When rhombohedral Ba2SrB2O6 (R-3m) is calculated with r2SCAN meta-GGA (remark: doubtful), the hole mass (harmonic mean over directions) is 1.771 m_e.
When ScNi4Sb (F-43m) is calculated with DFT (PBEsol) (remark: without LO-TO splitting), the highest zone-center phonon is 358 cm-1.
When rhombohedral Mg2Cd3S4Se (R3m) (+1.5% (10-10) biaxial strain) is calculated with HSE06 hybrid DFT, the strain normal to the (10-10) plane is -1.510 %.
We ran r2SCAN meta-GGA on SrPd2GaP (I4mm) and found that its lowest optical phonon at the zone centre (negative if imaginary) is 71.04 cm⁻¹.
We ran SevenNet-l3i5 (machine-learned potential) on cubic titanium niobium fluoride (TiNbF6) (Fm-3m) (remark: without LO-TO splitting) and found that its highest zone-center phonon is 459 cm-1.
We ran HSE06 hybrid DFT on GaAl2InPAs3 (Pm) and found that its computed band gap is 1.8 eV.
We ran revPBE0 on zinc-blende MgTe and found that its computed band gap is 4.0 eV. Experimentally, it has a band gap of 3.6 eV.
We ran LAK on monoclinic Na4H2ClBr (P2/m) (pressure: 6 GPa) and found that its volume is 16 Å³/atom.